Formula; Space group; System; Functional; Calculated band gap [eV]; expt.
SrMg2Cd2; I4/mmm; -; HSE; 0.00; -
Al3B2Sb5; I-4m2; under biaxial strain of -1.5% in the (001) plane; HSE; 0.77; -
ordered Ga0.25Al0.75Sb0.25P0.25As0.5; Amm2; -; DD-r2SCANH; 1.47; -
Co8NiRh2; C2/m; -; PBEsol+DMFT; 0.00; -
CaPb2S3; I4/mmm; -; LDA; 0.91; -
FeNb2S6; Cm; Cm order with 56% unlike pairs; r2SCAN+D3(BJ); 0.00; -
ZnCN2 (zinc cyanamide); P63/mmc; -; GGA-PBEsol; 1.64; ZnCN2 (I-42d): band gap = 4.32 eV (indirect gap)
C5H5FBrN; P21/m; 1.5 GPa; r2SCAN+D3(BJ); 2.70; -
C6H4N2O; P21/c; at 2 GPa; PBEsol+D3(BJ); 2.45; -
cubic indium(III) nitride; -; 5 GPa; HSE; 0.66; InN (zincblende, F-43m) at ambient pressure: band gap = 0.61 eV (direct)
SnGe3O8; C2/m; +2% uniaxial strain along [100], other dimensions held; GW (G0W0 from PBE); 2.90; -
C6H8N2; P21/c; at 3 GPa; evGW0@r2SCAN; 5.17; -
SrO; Pm-3m; -; HSE; 4.28; SrO (Fm-3m): band gap = 6.0 eV
AgCu4Pd; F-43m; -; r²SCAN; 0.00; -
C2H4N2Se2; P21/c; -; CAM-B3LYP; 5.49; -
NaScSn2O6; R3; -; r²SCAN; 2.99; -
InRhRuTi; F-43m; -; HSE03; 0.00; -
VS (vanadium monosulfide); P63mc; parallel spin configuration; HSE; 0.00; -
Nb2Ru3; I4/mmm; -; PBEsol+DMFT; 0.00; Nb2Ru3 (phase not stated): band gap = 0 eV (a metal, no gap)
SiO2; I41/amd; started as anatase; optB86b-vdW; 6.39; SiO2 (quartz, P3121): band gap = 9.0 eV (approximate)
FeIr2Al4; P4/mmm; -; PBEsol+DMFT; 0.00; -
CuHf5Mn4; P4/mmm; +2.4% uniaxial deformation along [110], cell otherwise fixed; GGA-PBEsol; 0.00; -
zinc-blende CdSe; F-43m; -; HSE; 1.18; band gap = 1.7 eV (zincblende, 300 K)
BaSrCu2S2F2; P4mm; -; r²SCAN; 2.04; -